Computed values

Formula, Space group, System, measured, Theory, Remark, Result
titanium mononitride, -, (001)-plane biaxial strain: +0.75%, unstrained TiN (Fm-3m): volume = 9.49 Å³/atom (diffraction), optB88-vdW, -, volume 9.7 Å^3/atom
Ga₃P₂As, "Cc, no. 9", -, -, GGA-PBE, -, computed band gap 1.00 eV
Zr₄S₂SeTe₅, "Pm, no. 6", -, -, rev-vdW-DF2, -, mean Zr-site bond distance (CN = 6) 2.813 Å
NiAs-type vanadium phosphide, -, -, -, GGA-PBEsol, -, DOS within ~0.2 eV of EF 0.599 states/eV per atom
ScYAl₂N₄, "P2/m, no. 10", -, -, GGA-PBEsol, -, hole effective mass (harmonic mean over directions) 0.459 m0; VRH shear modulus G 128.9 GPa; aggregate Young's modulus Y (VRH) 322.0 GPa
Hg₂SeS, "P4̄m2, no. 115", -, -, PET-MAD-S 1.6+D3(BJ) (machine-learned potential), -, volume 27.5 Å^3/atom
MnNi₂Sb, "P4/mmm, no. 123", "P4/mmm ordering, 67% unlike pairs", MnNi2Sb (Fm-3m): volume = 13.50 Å³/atom (diffraction), PET-OMat-S (machine-learned potential), -, volume 13.6 Å^3/atom
NaLiTa₂O₆, "R3, no. 146", uniaxial [0001] strain of -0.75%, -, MACE-MPA-0 (machine-learned potential), -, E_strained − E_unstrained 0.364 meV per atom; longitudinal stress in uniaxial tension (+) or compression (−) -1.327 GPa
NbSiC₂, "P3m1, no. 156", (0001)-plane biaxial strain: -1.6%, -, PET-OMat-S (machine-learned potential), -, "E_strained − E_unstrained 6.798 meV per atom; average in-plane normal stress (+ tensile, − compressive) -5.633 GPa"
In₄PAs₃, "R3m, no. 160", -, -, GFN1-xTB (tight binding), -, B0 56 GPa
La2Al3In, Pmm2, +2% biaxial strain in the (001) plane, -, GGA-PBEsol, -, maximum distance from In to its first-shell neighbors 2.773 Å; (001) out-of-plane strain -0.954 %
GaAlP₂, "P3m1, no. 156", -, -, PET-MAD-S 1.6 (machine-learned potential), -, volume 20.4 Å^3/atom
orthorhombic BTO, -, (001)-plane biaxial strain: +3%, -, MACE-MPA-0 (machine-learned potential), -, "E_strained − E_unstrained 20.73 meV per atom; average in-plane normal stress (+ tensile, − compressive) 7.661 GPa"
NaSnN, P63mc, "-3% uniaxial strain along [0001], other dimensions held", -, HSE06@PBE, -, computed band gap 1.88 eV
Al₂AsSb, "P4/mmm, no. 123", P = 2 GPa, -, r²SCAN, -, DOS within ~0.2 eV of EF 0.484 states/eV per atom
BaSrO₂, "P4/mmm, no. 123", P = 12 GPa, -, GGA-PBEsol, -, volume 17.2 Å^3/atom
PZO, "Amm2, no. 38", (001)-plane biaxial strain: +3%, -, GGA-PBEsol, -, maximum distance from Zr to its first-shell neighbors 2.193 Å; (001) out-of-plane strain -2.721 %
HfZr₂TiO₈, "Pmm2, no. 25", -, -, GGA-PBE, -, volume 11.1 Å^3/atom
NbTi₃O₈, "C2/m, no. 12", "+2.4% [100] uniaxial strain, lateral dimensions fixed", -, MACE-MPA-0 (machine-learned potential), -, E_strained − E_unstrained 4.340 meV per atom; longitudinal stress in uniaxial tension (+) or compression (−) 5.081 GPa
RuCu₂, "Fm3̄m, no. 225", -, -, PET-OMat-S (machine-learned potential), -, E_form 0.91 eV per atom
TaNbP₂, "Pmm2, no. 25", uniaxial [010] strain of +0.8%, -, GGA-PBE, doubtful, avg. Fermi velocity vF 3.315 10⁵ m/s
Hg2ClI, I4mm, "+3% uniaxial strain along [110], other dimensions held", -, r²SCAN+D3(BJ), without LO-TO splitting, ω_max(Γ) 249 cm⁻¹
Cd3ZnSe4, P-43m, on the lattice of Cd3ZnS4, -, GGA-PBE, -, average nearest-neighbor distance 2.454 Å; mean Se-site bond distance (CN = 4) 2.519 Å
Ga₃InN₄, "Cm, no. 8", -, -, r²SCAN, -, E_form -0.46 eV per atom
AgCuNiIn, "F4̄3m, no. 216", -, -, GGA-PBE, -, E_form 0.06 eV per atom
diphosphorus trioxide, "Fd3̄m, no. 227", -, -, rev-vdW-DF2, doubtful, hole effective mass (harmonic mean over directions) 4.331 m0
Si₄C₃Ge, "P3m1, no. 156", -, -, DFT-LDA, -, volume 12.6 Å^3/atom
Ta2Nb3VN6, P3m1, P3m1 order with 10% unlike pairs, -, r²SCAN, -, volume 10.5 Å^3/atom
K₅CuSe₃, "P6̄2m, no. 189", (0001)-plane biaxial strain: -0.75%, -, GGA-PBEsol, -, "E_strained − E_unstrained 0.731 meV per atom; average in-plane normal stress (+ tensile, − compressive) -0.406 GPa"
cadmium(II) oxide, "P6₃mc, no. 186", -, CdO (Fm-3m): volume = 12.94 Å³/atom (diffraction), GGA-PBE, -, volume 16.9 Å^3/atom
TaZrN₂, "P3m1, no. 156", P = 3 GPa, -, optB88-vdW, -, volume 14.0 Å^3/atom
WVAs2Cl2, P-6m2, -, -, LDA (VWN), -, DOS within ~0.2 eV of EF 0.618 states/eV per atom